* AsTe [Fm3̄m]: r2SCAN+rVV10, with faces that a learned potential relaxed and DFT didn't formation energy of a 5 nm particle, from slabs that a learned potential relaxed and DFT didn't 0.194 eV per atom
* θ-copper dialuminide [I4/mcm]: revTPSS volume 14.4 Å³ per atom [measured: volume = 14.96 Å³/atom (diffraction)]
* Hf₅Si₄ [P4₁2₁2]: r²SCAN elongation of the equilibrium shape 1.05, flatness of the equilibrium shape 1, share of the equilibrium shape on its main form of face 36 %, mean surface energy of the equilibrium shape 2.045 J/m², formation energy of a 5 nm particle -0.564 eV per atom, sphericity of the equilibrium shape 0.97
* SrZn₂P₂ [P3̄m1]: an optimally tuned hybrid with spin-orbit coupling calculated band gap 1.50 eV [measured: band gap = 1.7 eV (powder, diffuse reflectance)]